HSE06 run on Sn7Ge3PbSi [P3m1] finished: density of states within about 0.4 eV of the Fermi energy = 0.049 states/eV per atom
GGA-PBEsol run on Al2B3N5 [Imm2], +1% equibiaxial strain in (001) finished: mean atomic volume = 7.7 Å³/atom
MACE-MPA-0 (machine-learned potential) run on TaMo2Pt [P42/mmc] finished: single-crystal elastic constant C44 = 57.07 GPa, Poisson's ratio (Hill) = 0.365, isotropic aggregate V_P = 5.123 km s⁻¹, aggregate shear-wave velocity V_S = 2.364 km s⁻¹, θ_D from the mean sound velocity = 313.6 K
SevenNet-0 (machine-learned potential) run on ZrAuZn4 [P6/mmm] finished: single-crystal elastic constant C44 = 14.10 GPa, Poisson's ratio (Hill) = 0.395, isotropic aggregate V_P = 4.004 km s⁻¹, aggregate shear-wave velocity V_S = 1.671 km s⁻¹, θ_D from the mean sound velocity = 221.1 K
GGA-PBEsol run on BaInPdCd [R3m] finished: mean atomic volume = 27.6 Å³/atom
r²SCAN run on CdInPSe [R3m], uniaxial [0001] strain of -4.5% finished: unit-cell parameter a = 4.284 angstrom, unit cell dimension c = 20.11 angstrom, ρ_calc = 5.255 g cm⁻³, mean nearest-neighbour (NN) spacing = 2.547 angstrom, distance from phosphorus to the closest atom in its first coordination shell = 2.507 angstrom, first-shell P bond distance (max.) = 2.558 angstrom
TASK run on LiAsF6 [C2/m] (remark: doubtful) finished: directionally averaged hole effective mass (harmonic mean) = 4.049 mₑ
PBEsol+D3(BJ) run on Cs3K2AuSb2 [R-3m], +1.2% equibiaxial strain in (0001) finished: calculated minimum direct band gap = 1.241 eV
LDA run on Bi2GaO4F [C2/m] finished: directionally averaged hole effective mass (harmonic mean) = 0.980 mₑ
MACE-MPA-0 (machine-learned potential) run on pyrochlore Sc2Si2O7 [Fd-3m], -3% biaxial strain in the (111) plane finished: mean atomic volume = 9.1 Å³/atom; vs expt.: unstrained Sc2Si2O7 (C2/m): volume = 11.47 Å³/atom (diffraction)
QSGW run on zinc-blende ZnS finished: calculated band gap = 4.15 eV; vs expt.: band gap = 3.54 eV (zincblende, 300 K, direct)
GGA-PBEsol run on Ti2ZrAl6 [P6/mmm] finished: bulk modulus B = 113 GPa
optPBE-vdW run on CsBeBr3 [C2/m] (remark: doubtful) finished: directionally averaged hole effective mass (harmonic mean) = 3.082 mₑ
r²SCAN run on In2Ga4N4SbAs [C2] finished: ρ_calc = 5.594 g cm⁻³, mean nearest-neighbour (NN) spacing = 2.072 angstrom, unit-cell parameter a = 4.504 angstrom, b-axis length = 22.31 angstrom, unit cell dimension c = 4.504 angstrom, interaxial angle β in the conventional cell = 92.90 degrees
HSE06 run on Mn3V2O8 [P-1] finished: calculated band gap = 2.55 eV
MACE-MPA-0 (machine-learned potential) run on NiAuIn2 [P4/mmm], P = 10 GPa finished: lowest ω_opt(Γ) (< 0 if imaginary) = 56.19 1/cm